Simulation summary

Formula, Symmetry, Method, Formation energy [eV per atom], observed
cubic calcium titanate, Pm-3m, PBEsol, -3.22, "CaTiO3 (Pnma): formation enthalpy -1661 kJ/mol (298 K, Kubaschewski's thermochemical tables)"